orthorhombic antimony sesquioxide [#56]
functional: r2SCAN+D3(BJ)
remark: doubtful: it includes the strain energy of another functional's geometry
energy of formation: -1.5 eV per atom
lab value: formation enthalpy -708.7 kJ/mol (298 K, assessed thermochemical value)

W4SnS10 [#8]
functional: HSE06+D3(BJ)
computed smallest direct gap: 0.258 eV

NiAl5 (1 1 0) [#123], 7.9 Å film
functional: r2SCAN+rVV10
computed band gap: 0.0 eV

CdZnS2 [I-4m2], Se substituting for S (next to 2 Cd and 2 Zn), 1 in 16
functional: DD-RSH-CAM
computed widest gap near the Fermi level: 2.974 eV
computed gap between filled and empty levels: 2.974 eV

Ba2SeH2 [P-3m1]
functional: vdW-DF-C09
computed widest gap near the Fermi level: 2.330 eV
computed gap between filled and empty levels: 2.330 eV

Rb2CdFCl3 (0 1 0) [#71], 12.9 Å film
functional: HSE12s
ionization potential: 7.3 eV

PdAu4Ag3, slab cut parallel to the (100) plane, about 10 Å thick ({110} on the underlying tetragonal axes), with Cu for the outermost Ag
functional: PBEsol
computed band gap: 0.0 eV

Ti8C3P2N3 [#164]
functional: MACE-MPA-0 (machine-learned potential)
elastic constant C44: 189.8 GPa
Poisson's ratio (Hill average): 0.238